DFT results

formula	symmetry	system	functional	remark	result	measured
rhombohedral GeSe	R-3m, no. 166	2D sheet, 3-layer	TPSS	doubtful	ionization energy 3.9 eV	GeSe (orthorhombic (GeS-type, Pnma)): ionisation energy 5.47 eV (photoemission)
monoclinic Lu$_{2}$Zr$_{2}$O$_{7}$(010) surface	C2/m, no. 12	9.2-Å-thick slab	DFT (PBEsol)	-	specific surface energy 1.3 J/m²	-
trigonal TaSn$_{2}$PtSe$_{8}$	P3m1, no. 156	P incorporated on the Se sublattice (site 5 of 8), 1-in-32 replacement	mBEEF	-	electronic density of states near the Fermi level (within about 0.4 eV) 0.242 states/eV per atom	-
tetragonal Pt$_{4}$AuCu	P4/mmm, no. 123	neutral vacancy on the Au sublattice, 24-atom supercell, elemental reference states	hybrid DFT (HSE06)	doubtful: it includes the strain energy of another functional's geometry	ΔE$_{f}$ 1.1 eV	-